First-principles data

[HSE06 hybrid DFT] tetragonal In4GaNAs4 (space group I-4): computed bandgap = 0.34 eV
[B1WC] monoclinic FePS (space group P21/c): computed bandgap = 1.41 eV; vs measured: band gap 0.25 eV (arsenopyrite type, ceramic, thermal gap, from resistivity above 500 K, resistivity vs temperature)
[M11] triclinic SiGeN2O (space group P1), (001) in-plane biaxial strain of +0.75%: computed bandgap = 10.63 eV
[B3PW91] tetragonal ScAl4N5 (space group I-4m2): computed bandgap = 4.21 eV; vs measured: Al0.8Sc0.2N (alloy, P63mc): band gap 5.0 eV (film, absorption edge from spectroscopic ellipsometry)
[HSE06 hybrid DFT] trigonal RbMgSbI6 (space group P312), at a pressure of 2 GPa: computed bandgap = 2.94 eV
[rVV10] orthorhombic Sr2AgCd (space group Amm2): computed bandgap = 0.00 eV
[B3LYP] tetragonal In3P2Sb (space group I-4m2), at a pressure of 1 GPa: computed bandgap = 0.93 eV
[optB86b-vdW] monoclinic Ba2Bi2O2Te3 (space group C2/m), using the Ba2Bi2O2Se3 cell parameters: computed bandgap = 1.25 eV
[HSE06 hybrid DFT] rhombohedral CaReF6 (space group R-3): computed bandgap = 4.06 eV
[PBEsol0] orthorhombic BaSrSb2O4Cl2 (space group Amm2): computed bandgap = 4.69 eV
[EV93] Cs2Sn2Br2Cl3I (space group Amm2): computed bandgap = 1.46 eV
[DFT (PBEsol)] orthorhombic Sr2Y2AgAuSe2Te4 (space group Amm2): computed bandgap = 0.67 eV
[r2SCAN meta-GGA] tetragonal BaSr2GaO (space group P4/mmm): computed bandgap = 0.00 eV
[HSE06 hybrid DFT] hexagonal ZnMoN2 (space group P63/mmc): computed bandgap = 0.90 eV
[DFT-LDA] ferroelectric LiNbO3 (space group R3c), +1.2% shear strain between [0001] and [1-100]: computed bandgap = 3.51 eV; vs measured: unstrained LiNbO3 (trigonal, R3c): band gap 4.0 eV
[HSE06 hybrid DFT] CrB-type ScGa: computed bandgap = 0.00 eV
[DSH] orthorhombic HfGeO4 (space group Pmn21), using the HfZrO4 cell parameters: computed bandgap = 3.30 eV
[HSE06 hybrid DFT] tetragonal MoIrZn (space group P4mm): computed bandgap = 0.00 eV
[HLE17] orthorhombic GaAlN2 (space group Pmc21), (001) in-plane biaxial strain of -1%: computed bandgap = 3.63 eV
[HSE06 hybrid DFT] Si4Ge3Sn (space group Cm), -3% biaxial strain in the (001) plane (remark: doubtful): computed bandgap = 0.32 eV
[r2SCANh] tetragonal Al2AsSb (space group P-4m2): computed bandgap = 1.51 eV
[evGW@r2SCAN] trigonal ScYN2 (space group P-3m1): computed bandgap = 0.66 eV
[HSE12s+SOC] orthorhombic K2PtS2 (space group Immm): computed bandgap = 2.53 eV
[DFT (PBEsol)] orthorhombic La4NiAl3 (space group Pmm2): computed bandgap = 0.00 eV